{"formula": "NiSi2P3", "sg": "Imm2", "case": "+1% uniaxial strain along [100]", "xc": "DFT (LDA)", "near-Fermi-level density of states (DOS, window half-width ≈ 0.2 eV) [states/eV per atom]": 0.243, "elastic strain energy [meV per atom]": 0.960, "axial stress under uniaxial loading (tensile positive) [GPa]": 1.356}
{"formula": "CuHgInTe3", "sg": "P1", "xc": "DFT (r2SCAN)", "unit-cell edge length a [Å]": 4.479, "lattice constant b [Å]": 6.360, "length of lattice vector c [Å]": 7.774, "density [g/cm3]": 6.594, "average nearest-neighbor distance [Å]": 2.659, "mean separation ⟨d⟩ between tellurium and its 4 closest neighbors [Å]": 2.756}
{"formula": "PbMnBr₂I₂", "sg": "C2/m, #12", "xc": "MACE-MPA-0+D3(BJ) (machine-learned potential)", "lowest optical-branch frequency at the BZ center (negative for an imaginary mode) [cm-1]": 39.23}
{"formula": "WRhAl", "sg": "P3₁12, #151", "xc": "DFT (PBEsol)", "near-Fermi-level density of states (DOS, window half-width ≈ 0.2 eV) [states/eV per atom]": 0.585, "Voigt–Reuss–Hill shear modulus [GPa]": 57.46, "Young's modulus (Voigt–Reuss–Hill average) [GPa]": 159.5, "second-order elastic constant C11 [GPa]": 323.9, "second-order elastic constant C12 [GPa]": 209.2, "second-order elastic constant C13 [GPa]": 158.4}
{"formula": "BaSrZn2O4", "sg": "Pmn21", "xc": "r2SCAN+D4", "harmonic mean of the directional hole effective masses [mₑ]": 1.368}
{"formula": "Au₄CuSn", "sg": "Cmmm, #65", "xc": "rev-vdW-DF2", "near-Fermi-level density of states (DOS, window half-width ≈ 0.2 eV) [states/eV per atom]": 0.304}
{"formula": "ZnSiAs₂", "sg": "R3m, #160", "case": "at 4.5 gigapascals", "xc": "hybrid DFT (HSE06)", "lowest optical-branch frequency at the BZ center (negative for an imaginary mode) [cm-1]": 60.21}
{"formula": "CrMoAu₁₀", "sg": "C2/m, #12", "xc": "rev-vdW-DF2", "remark": "doubtful: it includes the strain energy of another functional's geometry", "heat of formation [eV atom⁻¹]": 0.1}
{"formula": "Sc₂HfAu₂", "sg": "P-3m1, #164", "xc": "BLYP", "heat of formation [eV atom⁻¹]": -0.5}
{"formula": "RbN3", "sg": "R-3m", "xc": "mBEEF", "average electron effective mass [mₑ]": 0.90}
{"formula": "ordered Sc₀.₅In₀.₂₅Ga₀.₂₅N", "sg": "R3m, #160", "xc": "DFT (PBEsol)", "heat of formation [eV atom⁻¹]": -1.0}
{"formula": "YNiZn₄", "sg": "P-6m2, #187", "xc": "DFT (LDA)", "near-Fermi-level density of states (DOS, window half-width ≈ 0.2 eV) [states/eV per atom]": 0.533}
{"formula": "beta-PdCu", "xc": "hybrid DFT (HSE06)", "heat of formation [eV atom⁻¹]": -0.2, "experiment": "formation enthalpy = -25.3 kJ/mol"}
{"formula": "Ag₂CdPbO₄", "sg": "I-42m, #121", "xc": "DFT (LDA)", "near-Fermi-level density of states (DOS, window half-width ≈ 0.4 eV) [states/eV per atom]": 0.420}
{"formula": "AgLa₂Y", "sg": "P4mm, #99", "case": "fixed MgLa₂Y cell", "xc": "HISS+SOC", "near-Fermi-level density of states (DOS, window half-width ≈ 0.2 eV) [states/eV per atom]": 1.127, "average Fermi velocity [10⁵ m/s]": 3.029}
{"formula": "In₅AlP₄Sb₂", "sg": "P3m1, #156", "xc": "SevenNet-l3i5 (machine-learned potential)", "lowest optical-branch frequency at the BZ center (negative for an imaginary mode) [cm-1]": 21.21}